Simulation summary

3R-WS2 in R3m
functional: PBE
calculated band gap: 0.90 eV
measured: optical gap = 2.07 eV (3R)

anhydrite (CaSO4), (001)-oriented surface, thickness t = 7.0 Å
functional: r²SCAN
electron affinity: 1.21 eV

Mg4Zn3O7 in No. 12
functional: r²SCAN
lattice constant a: 9.482 Å
lattice constant b: 4.227 Å
lattice constant c: 6.687 Å
density: 5.072 g/cm³
mean distance to the nearest neighbour: 2.099 Å
β of the conventional cell: 97.94 °

CrSiTe3, neutral antisite Si on the Cr sublattice (Si_Cr) in a sheet, 30-atom cell, chemical potentials of the pure elements
functional: PBE
formation energy: 0.95 eV

ordered Mg0.6Zn0.4O in No. 166, substitutional N on the O site (N_O) (site 3 of 3), on 1 of 20 sublattice sites
functional: PBE0
calculated widest gap near the Fermi level: 3.072 eV
calculated gap between filled and empty levels: 0.000 eV
net spin moment of the cell: 1 μB
largest spin moment on one atom: 0.547 μB

HfZrSe2Te2 in No. 156, neutral Se-site vacancy (V_Se) (next to 3 Zr), 24-atom cell, chemical potentials of the pure elements
functional: PBE+D3(BJ)
formation energy: 3.67 eV

ordered CaTe0.75Se0.25 in No. 221, substitutional Sb on the Se site (Sb_Se), on 1 of 4 sublattice sites
functional: LDA
remark: doubtful: the moment doesn't fit the electron count, so bands are partly filled on this k-mesh
net spin moment of the cell: 0.776 μB
largest spin moment on one atom: 0.161 μB

Na2Nb4O11 in No. 12, substitutional Cu on the Na site (Cu_Na), on 1 of 4 sublattice sites
functional: PBEsol
substitution energy: 3.24 eV

CuInTe2 in No. 115, two-dimensional crystal, 5-layer
functional: PET-OMat-S+D3(BJ) (machine-learned potential)
cleavage energy: 0.52 J/m2

orthorhombic GeS, two-dimensional crystal, 2-layer
functional: rev-vdW-DF2
electron affinity: 3.68 eV
measured: GeS (Pnma): electron affinity = 4.11 eV (photoemission ionisation energy minus band gap)

K2Pb2PSb in No. 156
functional: MACE-MPA-0 (machine-learned potential)
volume: 36.2 Å³/atom

Ga3NAs2 in P3m1, (11-20) surface, 7.4 Å film
functional: PBE
remark: doubtful: it includes the strain energy of another functional's geometry
surface energy: 0.15 J/m2

Al3As2Sb in No. 44
functional: PBEsol
calculated band gap: 0.98 eV

CsGeCl3 in No. 11
functional: PBE
remark: doubtful: it includes the strain energy of another functional's geometry
formation energy: -1.37 eV/atom

Nb, (110) film, about 9 Å thick, with Ti for the outermost Nb
functional: PBE
remark: doubtful
density of states within about 0.2 eV of the Fermi level: 1.743 states/eV per atom

1T-PtSe2 in P-3m1, P substituting for Se, 8.33% P
functional: r2SCAN+D3(BJ)
lattice constant a: 3.738 Å
lattice constant c: 4.985 Å
mean distance from the doped site to its 3 nearest neighbours: 2.383 Å
change in volume per atom: -3.944 %